Formula & Space group & System & lab value & Method & Remark & Result \\
\hline
monoclinic BaIn$_2$Si$_3$O$_{10}$ & P2$_1$/m & at 600 K & - & r²SCAN & - & phononic part of the thermal conductivity for heat flow along the crystallographic a axis 2.1 W/m-K; lattice thermal conductivity along [010] 1.9 W/m-K; κ$_{lat}$ (c axis) 2.4 W/m-K \\
monoclinic CaV$_2$O$_6$ & C2/m & at 300 K & - & r²SCAN & - & phononic part of the thermal conductivity for heat flow along the crystallographic a axis 2.1 W/m-K; lattice thermal conductivity along [010] 6.7 W/m-K; κ$_{lat}$ (c axis) 3.5 W/m-K \\
O1-CoO$_2$ & - & at 600 K & - & r2SCAN+U+rVV10 & - & lattice component of thermal conductivity (κ$_l$) 63 W/m-K; isotope-pure lattice thermal conductivity (LTC) 63 W/m-K; κ$_L$ at 100 nm grain size 40 W/m-K; phonon thermal diffusivity 17 mm²/s; volumetric specific heat at constant volume 3.77 MJ/(m³ K); heat-capacity-weighted anharmonic phonon linewidth as a percentage of frequency 0.71 \\
Li2TaNbO4 & P-6m2 & at 600 K & - & r²SCAN & - & phononic part of the thermal conductivity for heat flow along the crystallographic a axis 12 W/m-K; lattice thermal conductivity along [010] 12 W/m-K; κ$_{lat}$ (c axis) 1.9 W/m-K \\
tetragonal Si$_3$C & P$\bar{4}$m2 & at 600 K & - & r²SCAN & metallic, and in good metals electrons carry most of the heat; the lattice part leaves out scattering by electrons, so may be too high & lattice component of thermal conductivity (κ$_l$) 37 W/m-K; isotope-pure lattice thermal conductivity (LTC) 37 W/m-K; κ$_L$ at 100 nm grain size 21 W/m-K; phonon thermal diffusivity 14 mm²/s; volumetric specific heat at constant volume 2.57 MJ/(m³ K); heat-capacity-weighted anharmonic phonon linewidth as a percentage of frequency 1.1 \\
rhombohedral Cd$_4$TeSe$_3$ & R3m & at 300 K & - & r2SCAN+rVV10 & - & lattice component of thermal conductivity (κ$_l$) 3.4 W/m-K; isotope-pure lattice thermal conductivity (LTC) 3.4 W/m-K; κ$_L$ at 100 nm grain size 2.0 W/m-K; phonon thermal diffusivity 2.5 mm²/s; volumetric specific heat at constant volume 1.34 MJ/(m³ K); heat-capacity-weighted anharmonic phonon linewidth as a percentage of frequency 3.0 \\
tetragonal SrMgGe & P4/nmm & at 300 K & - & r²SCAN & - & phononic part of the thermal conductivity for heat flow along the crystallographic a axis 4.9 W/m-K; lattice thermal conductivity along [010] 4.9 W/m-K; κ$_{lat}$ (c axis) 4.0 W/m-K \\
CaYRh2Zn & Imm2 & at 300 K & - & r²SCAN & metallic, and in good metals electrons carry most of the heat; the lattice part leaves out scattering by electrons, so may be too high & lattice component of thermal conductivity (κ$_l$) 3.3 W/m-K; isotope-pure lattice thermal conductivity (LTC) 3.3 W/m-K; κ$_L$ at 100 nm grain size 2.5 W/m-K; phonon thermal diffusivity 1.6 mm²/s; volumetric specific heat at constant volume 2.01 MJ/(m³ K); heat-capacity-weighted anharmonic phonon linewidth as a percentage of frequency 1.5 \\
trigonal MgZn$_4$S$_5$ & P3m1 & at 600 K & - & r²SCAN & - & phononic part of the thermal conductivity for heat flow along the crystallographic a axis 9.8 W/m-K; lattice thermal conductivity along [010] 9.8 W/m-K; κ$_{lat}$ (c axis) 5.9 W/m-K \\
pyrochlore Y$_2$Ge$_2$O$_7$ & - & at 600 K & - & r²SCAN & - & lattice component of thermal conductivity (κ$_l$) 4.0 W/m-K; isotope-pure lattice thermal conductivity (LTC) 4.0 W/m-K; κ$_L$ at 100 nm grain size 3.0 W/m-K; phonon thermal diffusivity 1.2 mm²/s; volumetric specific heat at constant volume 3.44 MJ/(m³ K); heat-capacity-weighted anharmonic phonon linewidth as a percentage of frequency 4.9 \\
trigonal BiFeSbO$_6$ & P$\bar{3}$ & at 600 K & - & r2SCAN+U & - & lattice component of thermal conductivity (κ$_l$) 2.9 W/m-K; isotope-pure lattice thermal conductivity (LTC) 2.9 W/m-K; κ$_L$ at 100 nm grain size 2.2 W/m-K; phonon thermal diffusivity 0.93 mm²/s; volumetric specific heat at constant volume 3.09 MJ/(m³ K); heat-capacity-weighted anharmonic phonon linewidth as a percentage of frequency 3.3 \\
tetragonal Ba$_3$Sc$_2$O$_5$Se & P4/mmm & at 600 K & - & r²SCAN & - & lattice component of thermal conductivity (κ$_l$) 1.9 W/m-K; isotope-pure lattice thermal conductivity (LTC) 1.9 W/m-K; κ$_L$ at 100 nm grain size 1.7 W/m-K; phonon thermal diffusivity 0.88 mm²/s; volumetric specific heat at constant volume 2.18 MJ/(m³ K); heat-capacity-weighted anharmonic phonon linewidth as a percentage of frequency 5.4 \\
rhombohedral InTe & R$\bar{3}$m & at 300 K & InTe (I4/mcm): thermal conductivity 1 W/(m K) (300 K) & r2SCAN+rVV10 & - & lattice component of thermal conductivity (κ$_l$) 4.9 W/m-K; isotope-pure lattice thermal conductivity (LTC) 5.0 W/m-K; κ$_L$ at 100 nm grain size 2.6 W/m-K; phonon thermal diffusivity 4.4 mm²/s; volumetric specific heat at constant volume 1.12 MJ/(m³ K); heat-capacity-weighted anharmonic phonon linewidth as a percentage of frequency 1.2 \\
Mg2SnGeN4 & Pmn21 & at 600 K & - & r²SCAN & - & phononic part of the thermal conductivity for heat flow along the crystallographic a axis 26 W/m-K; lattice thermal conductivity along [010] 18 W/m-K; κ$_{lat}$ (c axis) 24 W/m-K \\
triclinic MgCrV(PO$_4$)$_2$F$_2$ & P$\bar{1}$ & at 300 K & - & r2SCAN+U & - & phononic part of the thermal conductivity for heat flow along the crystallographic a axis 7.4 W/m-K; lattice thermal conductivity along [010] 11 W/m-K; κ$_{lat}$ (c axis) 6.6 W/m-K \\
orthorhombic TbCrO$_3$ & - & at 300 K & - & r2SCAN+U & - & phononic part of the thermal conductivity for heat flow along the crystallographic a axis 9.9 W/m-K; lattice thermal conductivity along [010] 9.7 W/m-K; κ$_{lat}$ (c axis) 9.6 W/m-K \\